Computed values

DFT-r2SCAN predicts that a thin film exposing the (111) face of Pt (~9 Å thick, outermost Pt replaced by Pd) has a density of states within about 0.2 eV of the Fermi level of 1.891 states/eV per atom.

DFT-HSE06 predicts that Pt12HfIn7 in P3m1, no. 156 (intermediate defect pair) has a density of states within about 0.4 eV of the Fermi level of 0.191 states/eV per atom.

HISS predicts that MgSc5N6 in C2/m, no. 12 has a density of states within about 0.4 eV of the Fermi level of 0.268 states/eV per atom.

DFT-r2SCAN gives Ti8Fe6IrRh in I4/mmm, no. 139 (remark: doubtful) a net magnetic moment of 0.12 μB per atom.

rev-vdW-DF2 predicts that a neutral Al antisite on the Ir site in MgIrRhAl in F-43m, no. 216 (32-atom cell, chemical potentials of the pure elements) (remark: doubtful: it includes the strain energy of another functional's geometry) has a formation energy of 0.73 eV.

DFT-HSE06 predicts that SrSnO3 in Imma, no. 74 has a calculated widest gap near the Fermi level of 3.471 eV and a calculated gap between filled and empty levels of 3.471 eV. When SrSnO3 (Pnma) is measured, the optical gap is 4.1 eV (roughly, an indirect gap, at an unstated temperature).

DFT-r2SCAN gives Ta substituting for Ti in TiW6 in R-3m (1 in 4) a lattice constant a of 4.479 Å, a lattice constant c of 19.22 Å, a mean distance from the doped site to its 8 nearest neighbours of 2.761 Å and a change in volume per atom of 0.521 %.

DFT-r2SCAN predicts that La2Ag4ZnGa3 in P-4m2 has a lattice constant a of 4.463 Å and a lattice constant c of 10.60 Å.

DFT (LDA) predicts that zircon-type YbVO4(100) (t_film = 10.5 Å) has a net magnetic moment of 0.17 μB per atom.

DFT-PBEsol gives vanadium at the Fe position in a sheet of Fe2NiTe2 (1 out of 8) a density of states within about 0.4 eV of the Fermi level of 0.787 states/eV per atom, a spin polarisation near the Fermi level of -26.76 %, a net spin moment of the cell of 15.06 μB and a largest spin moment on one atom of 2.383 μB.

DFT-r2SCAN gives CaScHf2N4 in Imma, no. 74 a lattice constant a of 6.464 Å, a lattice constant b of 6.540 Å, a lattice constant c of 9.193 Å, a density of 8.512 g/cm³, a mean distance to the nearest neighbour of 2.253 Å and a shortest distance between two atoms of 2.206 Å.

DFT-r2SCAN predicts that a neutral missing Ag atom in AgZn4 in I4/mmm, no. 139 (silver-rich, 25 atoms/cell) has a formation energy of 0.44 eV.

PET-OMAD-S+D3(BJ) (machine-learned potential) gives SrInSnH in P3m1, no. 156 a shear modulus (Hill average) of 22.25 GPa, a Young's modulus (Hill average) of 56.55 GPa, an elastic constant C11 of 97.95 GPa, an elastic constant C12 of 37.51 GPa, an elastic constant C13 of 26.74 GPa and an elastic constant C33 of 38.70 GPa.

r2SCAN+rVV10 gives WMoS2Se2 in Pmc21, no. 26 a volume of 19.5 Å³ per atom.

DFT-r2SCAN gives NbNi2Al(11-20) in P63/mmc, no. 194 (t_film = 10.0 Å) a work function of 4.69 eV.

mBEEF gives a neutral Se-on-Au antisite in KNaAu2Se2 in Amm2 (24-atom cell, from the pure elements) (remark: doubtful: it includes the strain energy of another functional's geometry) a formation energy of 1.20 eV.

PET-MAD-S 1.6 (machine-learned potential) gives a neutral Al antisite on the In site in In4Ga3AlSe8 in P-42m, no. 111 (32-atom cell, chemical potentials of the pure elements) a formation energy of 0.61 eV.

DFT-PBEsol predicts that VNi4Ga in P-1 (remark: doubtful: it relaxed to a cell whose proportions differ from the given one's by over 8%) has a density of states within about 0.4 eV of the Fermi level of 0.860 states/eV per atom, a shear modulus (Hill average) of 80.09 GPa, a Young's modulus (Hill average) of 213.6 GPa, a Poisson's ratio (Hill average) of 0.334, a longitudinal speed of sound in a polycrystal of 6.031 km/s and a transverse speed of sound in a polycrystal of 3.014 km/s.

DFT-PBEsol gives In substituting for Al in Sc2Pd3Al in P-3m1 (1 in 8) a substitution energy of 0.34 eV.

DFT-PBEsol gives a neutral missing vanadium atom (site 4 of 7) in V13Pd3 in Amm2, no. 38 (vanadium-rich, 32 atoms/cell) a formation energy of 2.90 eV.

r2SCAN+SOC predicts that the (100) surface of Hf2TiNbN4 in I-4m2 (11.0 Å film) (remark: doubtful: it includes the strain energy of another functional's geometry) has a surface energy of 1.48 J/m².

SevenNet-0 (machine-learned potential) gives BaSr2CaO4 in P4/mmm, no. 123 (remark: doubtful: the cell and its end members may not have kept one structure) an energy of mixing from Sr3CaO4 and Ba3CaO4 in the Pm-3m structure of 40.10 meV/atom.

DFT-HSE06 gives Ge at the P position (site 4 of 4) in In3Ga3P4Sb2 in Pmm2, no. 25 (1 out of 8) a calculated widest gap near the Fermi level of 0.538 eV and a calculated gap between filled and empty levels of 0.000 eV.

BLYP gives Sn2SiGe5C2 in Cm, no. 8 (remark: doubtful: it includes the strain energy of another functional's geometry) a formation energy of 0.56 eV per atom.

DFT (LDA) predicts that LaRhPdP2(100) in P4/nmm, no. 129 (t_film = 8.4 Å) (remark: doubtful: it includes the strain energy of another functional's geometry) has a surface energy of 1.55 J/m².

DFT-r2SCAN predicts that U2Pt2In(100) in P4/mbm, no. 127 (t_film = 7.7 Å) (remark: not the ground state) has a density of states within about 0.2 eV of the Fermi level of 1.153 states/eV per atom, a spin polarisation near the Fermi level of 41.25 % and a largest spin moment on one atom of 2.684 μB.

DFT-HSE06 gives As at the Te position (next to 2 Mo and 1 V) in V2WMoTe8 in Pmm2, no. 25 (1 out of 16) (remark: doubtful: the k-mesh, or the interpolation on it, may be too coarse) a net spin moment of the cell of 2.822 μB and a largest spin moment on one atom of 1.753 μB.

DFT-r2SCAN gives Zn2SiO4-II a calculated widest gap near the Fermi level of 3.403 eV and a calculated gap between filled and empty levels of 3.403 eV. Experiment gives Zn2SiO4 (willemite, R-3) a band gap of 5.4 eV.

DFT-PBEsol gives K substituting for Ba in BaMg2Ga6 in Immm (1 in 4) a density of states within about 0.4 eV of the Fermi level of 0.340 states/eV per atom.

DFT (LDA) gives a neutral missing Sb atom in a sheet of SbAsO3 (simulation box of 30 atoms) (remark: doubtful) an ionization potential of 6.49 eV.

LAK gives KAuGa2Te4 in I-4 (remark: doubtful: it includes the strain energy of another functional's geometry) an energy of mixing from AuGaTe2 and KGaTe2 in the I-42d structure of 99.89 meV/atom.

DFT-PBEsol gives In2ZrCl6(001) in C2/m, no. 12 (t_film = 17.2 Å) a calculated smallest direct gap of 2.744 eV.